Computed values

## Ca1 Se4 Y2 (space group P2/m)
hybrid DFT (HSE06) results
calculated bandgap energy: 1.93 eV

## Hf2BTe (space group P63/mmc)
DFT (r2SCAN) results
E_form: -0.86 eV atom⁻¹

## Ba1 Fe2 Ho1 O5 (space group P4/mmm)
DFT (r2SCAN) results
mass density: 7.24 g/cm³

## Mo1 Se4 W1 (space group Pmma)
r2SCAN+D4 results
calculated Kane energy EP of the lowest direct interband transition: 0.23 eV
calculated offset of the absorption edge above Eg: 0.45 eV

## Ir2 P2 Pa1 (space group P-3m1)
PBEsol, quasi-harmonic to first order results
direction-averaged linear CTE at 300 K from PBEsol: 6.4 10⁻⁶/K
DFT-PBEsol average linear TEC in the range 300–1000 K: 6.9 10⁻⁶/K
average Grüneisen parameter at 300 K (PBEsol): 1.73
αV BT (300 K, PBEsol): 3.87 MPa/K

## NaLi2H3 (space group P-3m1)
DFT (r2SCAN) results
mass density: 1.11 g/cm³
energy relative to competing phases: 41 meV per atom
cohesive energy of the solid: 2.24 eV atom⁻¹

## Mg1 Na1 Sb1 (space group P4/nmm)
PBEsol, at 300 K with vibrations results
PBEsol volume at 300 K including vibrational effects: 27.71 Å3/atom
experiment: volume 27.57 Å³/atom (diffraction)

## Hf1 Lu1 N2 (space group R-3m)
DFT (r2SCAN) results
volume: 12.3 Å3/atom